Computed values

Cd2Al2Te5 in No. 164 was studied in r2SCAN+D4, where its magnetic moment per atom equals 0.00 μ_B/atom.
Within evGW0 from r2SCAN, BaCaMgTe3 in No. 62 is found to have an Eg^dir (evGW₀) of 3.22 eV.
orthorhombic perovskite CeMnO3 was studied in r2SCAN, where its crystallographic density Dx equals 6.66 g/cm³, its formation energy with respect to competing phases equals 19 meV per atom, its E_coh equals 6.12 eV/atom and its density of states at the Fermi level equals 0.77 per eV per atom.
Within Meep, on r2SCAN with the gap of HSE06, SrBi4Ta2O11Te in No. 26 (gap: HSE06, wavelength: 248, period: 100, width: 30, height: 240) (remark: a lower bound) is found to have a 248 nm extinction ratio as a wire-grid polarizer of 63.8 dB.
zinc carbodiimide in No. 166 was studied in r2SCAN, where its volume equals 10.6 Å3/atom. In experiments on ZnCN2 (I-42d), the volume is 13.16 Å³/atom (293 K, diffraction).
Within r2SCANh, BaCu2O4 in I41/a is found to have an E_f of -1.36 eV/atom.
Within r2SCAN, Li5MgZnAs3 in No. 156 is found to have an E_f of -0.76 eV/atom.
ordered Mg0.5Cd0.5Te in No. 160 was studied in G0W0@r2SCAN (with r2SCAN's spin-orbit coupling added), where its minimum vertical band gap from one-shot GW with spin-orbit coupling equals 2.40 eV and its computed G₀W₀+SOC gap difference Eg(direct) − Eg(fundamental) equals 0.00 eV.
The (120) facet of GdFeCoNi3 in No. 38 was studied in r2SCAN, where its WF equals 3.93 eV.
Within phonons alone in r2SCAN, at 300 K, ScZr2B2N2 in R-3m (spin-orbit: if heavy) is found to have an intrinsic (phonon-limited) resistivity ρe-ph at room temperature (r²SCAN plus SOC correction, if any) of 12.57 μΩ·cm and a r2SCAN electron mean free path at room temperature, including any spin-orbit correction of 15.1 nm.
Within r2SCAN, from the Fermi surface, Ag2Te5 in R-3m is found to have an average Drude plasma frequency calculated with r2SCAN of 6.09 eV.
Within r2SCAN, MoZn3 in Pm-3m is found to have an electrical resistivity at 300 K of 9.1 μΩ·cm.
AgCd2AlS4 in I-42m was studied in HSE06, where its computed energy band gap equals 2.47 eV.
Within r2SCAN, LaGeSbO6 in No. 149 (temperature: 300) is found to have a κL,c(300 K) from DFT (r2SCAN) + phonon BTE of 7.15 W/(m·K) and a lattice thermal conductivity enhancement on isotopic purification at room temperature (r2SCAN) of 0.7 %.
LuPd2Ag2 in No. 65 was studied in PBEsol, where its K0 equals 133 GPa.
Ag2Ge2Sb2Se5S in No. 7 was studied in r2SCAN, where its crystallographic density Dx equals 5.64 g/cm³ and its E_coh equals 3.07 eV/atom.
Within r2SCAN, SbTe2 in No. 164 is found to have a transport spin polarization (negative if minority spins dominate) of 0.00 %, an ωp,min over all directions of 6.92 eV, a plasma frequency maximized over polarization directions of 8.09 eV, a ρλ product of 10.2 10⁻¹⁶ Ω m², a resistivity–mean free path product along the most favorable axis of 8.7 10⁻¹⁶ Ω m² and a resistivity times electron mean free path along the axis where the product is largest of 11.1 10⁻¹⁶ Ω m².
NaCo2As2 in I4/mmm was studied in r2SCAN, where its magnetic moment per atom equals 0.00 μ_B/atom.
Within anisotropic Eliashberg theory in r2SCAN, C14 Laves phase ScTc2 in No. 194 (spin-orbit: if heavy) is found to have an anisotropic Migdal–Eliashberg critical temperature Tc (r²SCAN, SOC-corrected where applicable) of 19.8 K.
Within r2SCAN, SrCa2 in No. 71 is found to have an E_f of 0.02 eV/atom.
Within r2SCAN+rVV10, zirconium selenite in No. 205 (window: 120 400) is found to have a scattering efficiency S of the strongest band at Raman shifts from 120 to 400 cm⁻¹ of 11.9 10⁻⁹ per cm and steradian, a combined scattering efficiency of all Raman peaks from 120 to 400 cm⁻¹ (longitudinal optical phonons omitted) of 32.3 10⁻⁹ per cm and steradian, a peak area of the strongest Raman mode in the 120–400 cm⁻¹ region normalized to the area of the entire spectrum of 2 % and a frequency of the highest optical mode at q = 0 neglecting LO–TO splitting of 926 cm^-1.
Within Boltzmann equation in the hybrid HSE06, with Ge's mass set to 118.7, ordered Sn0.5Ge0.5O2 in No. 65 (temperature: 300, grain: 20, mass of: Ge, mass: 118.7) is found to have a κC/(κP + κC) at room temperature (phonon BTE, HSE06, mass substitution on one element) of 0.78 %, a four-phonon scattering fraction for heat-carrying phonons at room temperature (BTE, HSE06, one element's mass changed) of 3.3 %, a MFP above which phonons carry half of the heat at room temperature (HSE06 Boltzmann transport, mass of one element altered) of 65.1 nm, a κ_lat(300 K) along the a axis from the BTE with HSE06 force constants and mass substitution on one element of 26.57 W/(m·K), a κL along b at room temperature (BTE, HSE06, one element's mass modified) of 31.04 W/(m·K) and a c-axis lattice thermal conductivity κl at room temperature from Boltzmann transport with the HSE06 hybrid functional and a modified mass for one element of 36.96 W/(m·K).
Within r2SCAN+U+rVV10, NiO2 in Pbcn is found to have a crystallographic density Dx of 5.72 g/cm³ and a density of states at the Fermi level of 0.366 per eV per atom.
Within r2SCAN+rVV10, Ca2Y3Te4F2 in No. 164 is found to have an E_f of -2.29 eV/atom.
Within strained cells' stresses (r2SCAN), Mo4SiO8 in No. 216 (temperature: 900, bands: hse06, carriers: electrons, doping: 19) is found to have a longitudinal elastic constant supplied to AMSET of 288 GPa.
Within r2SCAN, CaCdO2 in R-3m is found to have a K0 of 131 GPa.
Within r2SCAN, Mg6In2N in No. 123 is found to have a product λ⟨ω²⟩ of EPC constant and mean square phonon frequency in r2SCAN, with any SOC correction of 200 meV² and a logarithmic moment ω_log of the Eliashberg spectral function at the r2SCAN level, after any spin-orbit correction of 17.7 meV.
LiZn3AlO8H8Br4Cl2 in No. 1 was studied in r2SCAN+rVV10 with independent particles and HSE06's gap, at long wavelengths, where its zero-frequency birefringence at the independent-particle level equals 0.877 and its n(0) (IPA) equals 1.98.
ScZr2C3 in No. 12 was studied in r2SCAN, where its r2SCAN electron-phonon resistivity at room temperature in the lowest-resistivity direction, including any SOC correction equals 65.13 μΩ·cm.
CuMoO4 in Cm was studied in HSE06, where its computed energy band gap equals 3.12 eV.
Within r2SCAN, the (101) facet of Cu5CdSn2Te4Se4 in No. 111 is found to have a surface energy per unit area of 0.39 J m-2.
Sb4As2Te3 in P-3m1 was studied in r2SCAN+D4, where its rigidity modulus equals 23 GPa and its elastic modulus (E) equals 57 GPa.